First-principles data

Calculations on orthorhombic Ga2CoY in Cmmm, No. 65 with r²SCAN+rVV10 yield a volume of 17.8 Å³/atom.

Calculations on pyrite-type magnesium ditelluride in Pa-3, No. 205 with DFT-r2SCAN yield a volume of 29.6 Å³/atom. As measured, MgTe2 (Pa-3) has a volume of 28.89 Å³/atom (diffraction).

Calculations on orthorhombic NiVAs in Pnma, No. 62 with r²SCAN+rVV10 yield a volume of 13.1 Å³/atom.

With DFT-r2SCAN, we obtain for cubic PtCd6O8 in Fm-3m, No. 225 a volume of 13.6 Å³/atom.

Calculations on tetragonal La2Te in I4/mmm, No. 139 with r²SCAN+rVV10 yield a volume of 31.8 Å³/atom.

With DFT-r2SCAN, we obtain for Nb4Cr2Si5 in Ibam a volume of 14.5 Å³/atom.

Calculations on orthorhombic Th2Ge3Sb in Amm2, No. 38 with DFT-r2SCAN yield a volume of 24.7 Å³/atom.

With DFT-r2SCAN, we obtain for tetragonal HgBeSi2As4 in I-4, No. 82 a volume of 21.4 Å³/atom.

Calculations on kyanite-type Al2GeO5 in P-1, No. 2 with DFT-r2SCAN yield a volume of 9.7 Å³/atom.

Calculations on tetragonal Hg5Tl2Te8 in I-4m2, No. 119 with r²SCAN+rVV10 yield a volume of 35.2 Å³/atom.

With DFT-r2SCAN, we obtain for rhombohedral NpAc6O12 in R-3, No. 148 a volume of 18.2 Å³/atom.

With DFT-r2SCAN, we obtain for La2SiN3 in Cmce a volume of 15.0 Å³/atom.

Calculations on monoclinic Zn3Ba2F10 in C2/m, No. 12 with r²SCAN+rVV10 yield a volume of 13.4 Å³/atom.

Calculations on monoclinic SnAl4O8 in C2/m, No. 12 with DFT-r2SCAN yield a volume of 10.5 Å³/atom.

Calculations on monoclinic TlKSiSe3 in C2/m, No. 12 with r²SCAN+rVV10 yield a volume of 29.5 Å³/atom.

With DFT-r2SCAN, we obtain for BaSb3O6 in R-3 a volume of 17.2 Å³/atom.

Calculations on tetragonal Zn2HgMgSe4 in I-42m, No. 121 with DFT-r2SCAN yield a volume of 25.1 Å³/atom.

With r²SCAN+rVV10, we obtain for rhombohedral InSc2S in R-3m, No. 166 a volume of 20.7 Å³/atom.

Calculations on trigonal In2Mg2S5 in P-3m1, No. 164 with r²SCAN+rVV10 yield a volume of 22.2 Å³/atom.

With r²SCAN+rVV10, we obtain for triclinic Al2Ge4O12 in P-1, No. 2 a volume of 12.6 Å³/atom.

Calculations on trigonal ScLi3As2 in P-3m1, No. 164 with DFT-r2SCAN yield a volume of 16.0 Å³/atom.

Calculations on hexagonal GaZnLa in P63/mmc, No. 194 with DFT-r2SCAN yield a volume of 23.5 Å³/atom.

Calculations on CdGe2O5 in P-1 with DFT-r2SCAN yield a volume of 11.3 Å³/atom.

With DFT-r2SCAN, we obtain for Mg4TeSe2S in P-4m2 a volume of 27.0 Å³/atom.

With r²SCAN+rVV10, we obtain for orthorhombic InAuTe2 in Ibam, No. 72 a volume of 31.4 Å³/atom.

Calculations on CaZnTeS in R3m with DFT-r2SCAN yield a volume of 30.2 Å³/atom.

With r²SCAN+U, we obtain for monoclinic Ru4Mn2BaO11 in Cc, No. 9 a volume of 11.7 Å³/atom.

Calculations on orthorhombic WBa2O5 in Pnma, No. 62 with r²SCANh yield a volume of 15.3 Å³/atom.

Calculations on BaNi4O8 in R-3m with r²SCAN+U yield a volume of 13.7 Å³/atom.

With r²SCAN+rVV10, we obtain for rhombohedral ScY3O6 in R-3, No. 148 a volume of 14.0 Å³/atom.

Calculations on Nb8TlC4 in C2/m with DFT-r2SCAN yield a volume of 14.6 Å³/atom.

Calculations on Sb2TeSe2 in R3m with r²SCAN+rVV10 yield a volume of 29.0 Å³/atom. As measured, it has a volume of 28.79 Å³/atom (diffraction).